Simulation summary

Q: What does HSE06 hybrid DFT give for PdPtNiGa (#129)?
A: The electronic density of states near the Fermi level (within about 0.2 eV) is 0.397 states/eV per atom.

Task: estimate the r²SCAN+rVV10 result for CSe2 (#205) (remark: doubtful: it includes the strain energy of another functional's geometry).
Answer: total energy with respect to the P42/mnm structure -17.21 meV/atom

Q: What does HSE06 hybrid DFT give for RuAsS (#4)?
A: The average electron effective mass is 1.80 m_0.

Task: estimate the HISS result for CaIn2Sb (P4/mmm) (at 4.5 GPa) (remark: doubtful).
Answer: average vF 8.064 10⁵ m/s

Task: estimate the HSE12 result for W2TiS2Se4 (#156).
Answer: computed band gap 0.00 eV

Q: What does HSE06 hybrid DFT give for Ag2GeTe3 (#36) (-1.5% biaxial strain in the (100) plane)?
A: The computed min. direct gap is 0.766 eV, the E_strain is 2.992 meV/atom and the mean in-plane stress (negative in compression) is -0.977 GPa.

Task: estimate the r2SCAN meta-GGA result for PbSi6CGe6 (#8) (+0.5% biaxial strain in the (001) plane).
Answer: atomic volume 20.5 Å3/atom

Q: What does HISS give for Zr3Pt4P4 (#121)?
A: The computed band gap is 1.56 eV.

Task: estimate the PBEsol+U result for ZrGeO4 (I41/amd).
Answer: directional harmonic mean hole mass ⟨1/mh*⟩⁻¹ 2.196 m_0

Task: estimate the DFT (PBEsol) result for PtAu5 (#189) (-2% uniaxial strain along [1-100]).
Answer: atomic volume 16.6 Å3/atom

Task: estimate the MACE-MPA-0 (machine-learned potential) result for Cs2NiF4 (#139).
Answer: Debye temperature ΘD from the average sound velocity 234.0 K

Task: estimate the DFT (PBEsol) result for BaTa2As2O11 (#166).
Answer: B0 82 GPa

Task: estimate the DFT (PBEsol) result for InGa3Al2N6 (#146) (-1% biaxial strain in the (11-20) plane).
Answer: atomic volume 11.5 Å3/atom

Q: What does r2SCAN meta-GGA give for orthorhombic BaSi2?
A: The unit-cell parameter a is 9.042 Å, the b is 6.749 Å, the unit-cell parameter c is 11.60 Å, the mass per unit volume is 3.633 g/cc, the mean nearest-neighbour distance is 2.731 Å and the shortest Si nearest-neighbour distance is 2.384 Å.
When BaSi2 (Pnma) is measured, a = 8.92, b = 6.75, c = 11.57 Å (diffraction, on the paper's own axes) and the density is 3.54 g/cm³ (orthorhombic BaSi2 type).

Task: estimate the PET-OMAD-S+D3(BJ) (machine-learned potential) result for C32H16O6 (P21/c) (at 2 GPa) (remark: without LO-TO splitting).
Answer: highest optical phonon frequency at Γ 3138 cm^-1

Task: estimate the HSE06 hybrid DFT result for ordered Hf2Fe2CuRhAl0.5In1.5 (#42) (remark: not the ground state).
Answer: electronic density of states near the Fermi level (within about 0.4 eV) 0.268 states/eV per atom, spin polarisation near the Fermi level 18.89 % and maximum site-projected spin moment 2.850 μB

Task: estimate the r2SCAN meta-GGA result for Cu2ZnZrSSe3 (#1).
Answer: average electron effective mass 0.60 m_0

Task: estimate the PBEsol+SOC result for Mg2GdLi (#139) (on the lattice of Mg2GdAg).
Answer: net spin moment 0.00 μB/atom

Q: What does r²SCAN+rVV10 give for Ti3NbSe3Te5 (#156)?
A: The electronic density of states near the Fermi level (within about 0.4 eV) is 0.474 states/eV per atom.

Task: estimate the r²SCAN+D3(BJ) result for 2H-CuAlO2 (+2.4% uniaxial strain along [11-20]) (remark: doubtful).
Answer: directional harmonic mean hole mass ⟨1/mh*⟩⁻¹ 7.733 m_0
Experimentally, unstrained CuAlO2 (delafossite 3R, R-3m) has a hole mass of 0.6 m_e (single crystal, in the basal plane, 300 K, ARPES).

Task: estimate the HSE06+D3 result for C6Cl8O4 (#2) (at 3 GPa).
Answer: unit-cell parameter a 5.476 Å, b 5.627 Å, unit-cell parameter c 10.04 Å, mass per unit volume 2.396 g/cc, mean nearest-neighbour distance 1.492 Å and average first-shell bond length around the Cl site 1.731 Å

Q: What does r²SCAN+D3(BJ) give for C6H18N8O6S2 (#2)?
A: The computed band gap is 3.34 eV.

Q: What does SevenNet-l3i5 (machine-learned potential) give for Hf6HgBi2 (#189) (remark: doubtful: it relaxed to a cell whose proportions differ from the given one's by over 8%)?
A: The lowest zone-centre optic mode frequency (negative when imaginary) is 48.04 cm^-1.

Task: estimate the DFT (PBEsol) result for Fe3Pt8 (#12).
Answer: net spin moment 1.02 μB/atom